## Nb₂Zr₂B₃ (C2/m), at the lattice parameters of Zr₂Nb₂C₃
r²SCAN results
electronic density of states near the Fermi level (within about 0.2 eV): 0.495 states/eV per atom

## W₃NbSe₆Te₂ (P6̄m2), -1.6% axial strain in the [11̄00] direction
PBEsol+DMFT results
largest screened d-shell local moment in the paramagnetic phase: 0.247 μ_B
largest instantaneous d-shell moment m_inst: 1.755 μ_B
mass enhancement m*/m: 1.128

## SnGeSSe₃ (P3m1), under biaxial strain of +2.4% in the (0001) plane
rev-vdW-DF2 results
remark: doubtful: it relaxed to a cell whose proportions differ from the given one's by over 8%
V/N: 23.6 Å³/atom

## Zn₂MgS₃ (I4̄m2)
GGA-PBEsol results
unit-cell parameter a: 3.848 Å
unit-cell parameter c: 16.44 Å
ρ: 3.428 g/cm3
average nearest-neighbor distance: 2.347 Å

## Al₅CuRh₄ (P4/mmm), under biaxial strain of -2.4% in the (001) plane
PET-OMat-S (machine-learned potential) results
ΔE vs. the undeformed cell: 11.52 meV/atom
mean biaxial stress (tension positive): -5.836 GPa

## VSiC₂ (R3m)
DFT-LDA results
electronic density of states near the Fermi level (within about 0.2 eV): 0.556 states/eV per atom
mean Fermi velocity ⟨v_F⟩: 2.440 10⁵ m/s

## stannic sulfide (SnS₂), sheet, in-plane strain: +2.4%, biaxial
DFT-LDA results
hole effective mass (harmonic mean over directions): 0.464 mₑ
ΔE vs. the undeformed cell: 11.50 meV/atom
average in-plane stress (tensile positive): 2.076 N/m

## Pd8Ga2Bi (C2/m)
r²SCAN results
V/N: 15.9 Å³/atom

## ordered AlAs₀.₈Sb₀.₂ (I4̄)
GGA-PBEsol results
remark: doubtful
m_e*: 0.31 mₑ

## Mo₅Nb₂ (I4/mmm), -0.8% axial strain in the [110] direction
HSE results
electronic density of states near the Fermi level (within about 0.2 eV): 0.398 states/eV per atom

## TiSn2Pt2Se10 (P3m1), -1.2% uniaxial strain along [1-100]
rev-vdW-DF2 results
V/N: 23.0 Å³/atom

## CaPt2ZnSn (P4/nmm)
HSE results
V/N: 20.3 Å³/atom

## Hf₂TaSe₆ (C2/m)
r²SCAN+D3(BJ) results
electronic density of states near the Fermi level (within about 0.2 eV): 0.309 states/eV per atom

## Ag₂YbLiSb₂ (P3̄m1), +3% (0001) biaxial strain, out-of-plane dimension fixed
GGA-PBEsol results
ΔE vs. the undeformed cell: 17.57 meV/atom
mean biaxial stress (tension positive): 4.078 GPa

## CdSn₂O₂I₂ (C2/m)
DFT-LDA results
calculated minimum vertical band gap: 1.580 eV

## AuNaH₂S₂ (Pm)
DFT-LDA results
calculated E_g: 1.02 eV

## GaZnAsS (R3m), under biaxial strain of -0.8% in the (0001) plane
r²SCANh results
calculated E_g: 1.95 eV

## Bi₂Ni₂Pd₂Zr₃Sb₂ (Pm)
TASK results
electronic density of states near the Fermi level (within about 0.4 eV): 0.384 states/eV per atom

## GaIn₅P₄Sb₂ (Cm), under biaxial strain of -1.6% in the (001) plane
MS1 results
calculated E_g: 0.00 eV

## CrSnS2 (R-3m), spins parallel
r²SCAN results
total magnetic moment per atom: 0.73 μB per atom

## Ga₂Mn₂Y₂C (C2/m)
BEEF-vdW results
remark: doubtful: it includes the strain energy of another functional's geometry
enthalpy of formation: -0.41 eV/atom

## Sn₂NbS₆ (C2/m)
HSE06+D3(BJ) results
electronic density of states near the Fermi level (within about 0.2 eV): 0.112 states/eV per atom

## Fe₁₇Sc₂ (R3̄m)
GGA-PBEsol results
enthalpy of formation: -0.02 eV/atom

## magnesium metagermanate ilmenite, +0.5% axial strain in the [0001] direction
HSE results
V/N: 9.7 Å³/atom
experiment: unstrained MgGeO3 (R-3): volume = 9.67 Å³/atom (diffraction)